First-principles data

CuCd2InSe4 (No. 8) (biaxially strained by -1% in the (010) plane) was studied in r2SCAN meta-GGA, where its a equals 15.51 Å, its length of lattice vector b equals 4.262 Å, its cell parameter along the c axis equals 7.219 Å, its crystallographic density Dx equals 5.651 g cm⁻³, its mean distance to the closest neighbouring atom equals 2.521 Å and its distance from cadmium to the closest atom in its first coordination shell equals 2.587 Å.

Within r2SCAN meta-GGA, Ca2PtAu (No. 38) is found to have an a of 4.415 Å, a length of lattice vector b of 4.008 Å, a cell parameter along the c axis of 10.82 Å, a crystallographic density Dx of 8.192 g cm⁻³ and a mean distance to the closest neighbouring atom of 2.912 Å.

Within r2SCAN meta-GGA, MgZnTe2 (No. 115) is found to have an a of 4.431 Å, a cell parameter along the c axis of 6.336 Å, a crystallographic density Dx of 4.604 g cm⁻³, a mean distance to the closest neighbouring atom of 2.698 Å, a distance from tellurium to the closest atom in its first coordination shell of 2.671 Å and a d_max from Te to its first coordination shell of 2.778 Å.

Hf3SnO8 (No. 121) (biaxially strained by +1.2% in the (001) plane) was studied in r2SCAN meta-GGA, where its a equals 5.126 Å, its cell parameter along the c axis equals 10.42 Å, its crystallographic density Dx equals 9.486 g cm⁻³, its mean distance to the closest neighbouring atom equals 2.042 Å, its distance from hafnium to the closest atom in its first coordination shell equals 2.071 Å and its ε⊥ (normal to the (001) plane) equals -0.664 %.

Ga5N2P2As (Imm2) was studied in r2SCAN meta-GGA, where its a equals 3.649 Å, its length of lattice vector b equals 3.650 Å, its cell parameter along the c axis equals 24.95 Å, its crystallographic density Dx equals 5.131 g cm⁻³ and its mean distance to the closest neighbouring atom equals 2.186 Å.

Within r2SCAN meta-GGA, manganese (No. 166) (at 5 GPa) is found to have an a of 2.445 Å, a cell parameter along the c axis of 17.84 Å, a crystallographic density Dx of 8.893 g cm⁻³, a mean distance to the closest neighbouring atom of 2.431 Å, a distance from manganese to the closest atom in its first coordination shell of 2.431 Å and a d_max from Mn to its first coordination shell of 2.445 Å. As measured, Mn (α, body-centered cubic, I-43m) at ambient pressure has a density of 7.44 g/cm³.

Within HSE06 hybrid DFT, Sc2PbSnO6 (No. 146) (biaxially strained by +1% in the (0001) plane) is found to have an a of 5.586 Å, a cell parameter along the c axis of 14.61 Å, a crystallographic density Dx of 6.460 g cm⁻³, a mean distance to the closest neighbouring atom of 2.102 Å, a distance from tin to the closest atom in its first coordination shell of 2.075 Å and a d_max from Sn to its first coordination shell of 2.119 Å.

Within r2SCAN meta-GGA, Sc2PN (No. 123) is found to have an a of 3.496 Å, a cell parameter along the c axis of 4.989 Å, a crystallographic density Dx of 3.674 g cm⁻³, a mean distance to the closest neighbouring atom of 2.472 Å, a distance from nitrogen to the closest atom in its first coordination shell of 2.472 Å and a d_max from N to its first coordination shell of 2.495 Å.

cubic perovskite BaMoO3 (Pm-3m) (-1% uniaxial strain along [111]) was studied in r2SCAN meta-GGA, where its a equals 4.033 Å, its crystallographic density Dx equals 7.120 g cm⁻³, its mean distance to the closest neighbouring atom equals 2.181 Å, its distance from molybdenum to the closest atom in its first coordination shell equals 2.017 Å, its d_max from Mo to its first coordination shell equals 2.017 Å and its mean lateral strain ε_lat equals 0.297 %. Experimentally, unstrained BaMoO3 (cubic perovskite, Pm-3m) has a = 4.041 Å (300 K, powder XRD) and a density of 7.08 g/cm³ (theoretical density).

Within r2SCAN meta-GGA, AlIn3P4 (P-43m) (-2% uniaxial strain along [111]) is found to have an a of 5.773 Å, a crystallographic density Dx of 4.276 g cm⁻³, a mean distance to the closest neighbouring atom of 2.437 Å, a distance from indium to the closest atom in its first coordination shell of 2.528 Å, a d_max from In to its first coordination shell of 2.546 Å and a mean lateral strain ε_lat of 0.463 %.

γ′-TiNi3 was studied in r2SCAN meta-GGA, where its a equals 3.572 Å, its crystallographic density Dx equals 8.160 g cm⁻³, its mean distance to the closest neighbouring atom equals 2.526 Å and its mean interatomic distance between nickel and its 12 nearest neighbouring atoms equals 2.526 Å.

Within r2SCAN meta-GGA, MgHfPtPd (No. 216) is found to have an a of 6.472 Å, a crystallographic density Dx of 12.36 g cm⁻³ and a mean distance to the closest neighbouring atom of 2.802 Å.

Ge2Sn4Se5Te (P3m1) was studied in r2SCAN meta-GGA, where its a equals 4.166 Å, its cell parameter along the c axis equals 21.82 Å, its crystallographic density Dx equals 5.785 g cm⁻³, its mean distance to the closest neighbouring atom equals 2.811 Å, its distance from germanium to the closest atom in its first coordination shell equals 2.715 Å and its d_max from Ge to its first coordination shell equals 3.133 Å.

LaY2Cu (No. 99) was studied in r2SCAN meta-GGA, where its a equals 3.576 Å, its cell parameter along the c axis equals 8.985 Å, its crystallographic density Dx equals 5.495 g cm⁻³ and its mean distance to the closest neighbouring atom equals 3.166 Å.

Within HSE06 hybrid DFT, In2Al3GaAs4P2 (Cm) (at 4 GPa) is found to have an a of 20.87 Å, a length of lattice vector b of 3.995 Å, a cell parameter along the c axis of 6.916 Å, a crystallographic density Dx of 4.530 g cm⁻³, a mean distance to the closest neighbouring atom of 2.426 Å and a distance from phosphorus to the closest atom in its first coordination shell of 2.402 Å.

Within HSE06 hybrid DFT, Cu2Ga2GeO6 (No. 12) (at 9 GPa) is found to have an a of 4.985 Å, a length of lattice vector b of 8.656 Å, a cell parameter along the c axis of 5.800 Å, a crystallographic density Dx of 5.937 g cm⁻³, a mean distance to the closest neighbouring atom of 1.851 Å and an average distance from the Cu site to its 2 nearest neighbors of 1.827 Å.

Within r²SCAN+D3(BJ), Nb2O2IBr3 (No. 1) (+2% strain applied along the [010] axis) is found to have an a of 3.879 Å, a length of lattice vector b of 7.317 Å, a cell parameter along the c axis of 7.323 Å, a crystallographic density Dx of 5.005 g cm⁻³, a mean distance to the closest neighbouring atom of 2.258 Å and a distance from oxygen to the closest atom in its first coordination shell of 1.822 Å.

Within rVV10, CH2N4 (No. 1) (at 6 GPa) is found to have an a of 3.218 Å, a length of lattice vector b of 4.353 Å, a cell parameter along the c axis of 4.832 Å, a crystallographic density Dx of 1.985 g cm⁻³, a mean distance to the closest neighbouring atom of 1.174 Å and a distance from nitrogen to the closest atom in its first coordination shell of 1.070 Å. In experiments on CH2N4 (P1), a = 3.725, b = 4.773, c = 4.936 Å (293 K, X-ray diffraction, on the paper's own axes).

Hf2CN4 (No. 164) was studied in r2SCAN meta-GGA, where its a equals 3.504 Å, its cell parameter along the c axis equals 8.025 Å, its crystallographic density Dx equals 8.271 g cm⁻³ and its mean distance to the closest neighbouring atom equals 1.713 Å.

Within r2SCAN meta-GGA, corundum-type vanadium(III) oxide (No. 167) is found to have an a of 4.973 Å, a cell parameter along the c axis of 14.01 Å, a crystallographic density Dx of 4.976 g cm⁻³, a mean distance to the closest neighbouring atom of 1.970 Å and a mean interatomic distance between vanadium and its 6 nearest neighbouring atoms of 2.018 Å. Experimentally, it has a = 4.952, c = 14.003 Å (corundum, single crystal, metallic phase) and a density of 4.87 g/cm³ (293 K).

MnGaGe (No. 129) was studied in r2SCAN meta-GGA, where its a equals 4.013 Å, its cell parameter along the c axis equals 5.897 Å, its crystallographic density Dx equals 6.900 g cm⁻³, its mean distance to the closest neighbouring atom equals 2.525 Å, its distance from manganese to the closest atom in its first coordination shell equals 2.603 Å and its d_max from Mn to its first coordination shell equals 2.837 Å. Experimentally, it has a = 3.966, c = 5.885 Å.

Within r²SCAN+rVV10, MoN2F4 (No. 2) (at 4 GPa) is found to have an a of 3.245 Å, a length of lattice vector b of 4.148 Å, a cell parameter along the c axis of 6.926 Å, a crystallographic density Dx of 3.598 g cm⁻³, a mean distance to the closest neighbouring atom of 1.682 Å and a distance from nitrogen to the closest atom in its first coordination shell of 1.093 Å.

indium(I) selenide (No. 164) was studied in r2SCAN meta-GGA, where its a equals 4.135 Å, its cell parameter along the c axis equals 5.550 Å, its crystallographic density Dx equals 6.234 g cm⁻³, its mean distance to the closest neighbouring atom equals 2.946 Å, its distance from indium to the closest atom in its first coordination shell equals 2.946 Å and its d_max from In to its first coordination shell equals 3.180 Å. Experimentally, In2Se (phase not stated) has a density of 6.17 g/cm³.

Within r2SCAN meta-GGA, LuZnPO (R-3m) is found to have an a of 3.821 Å, a cell parameter along the c axis of 29.86 Å, a crystallographic density Dx of 7.583 g cm⁻³ and a mean distance to the closest neighbouring atom of 2.269 Å.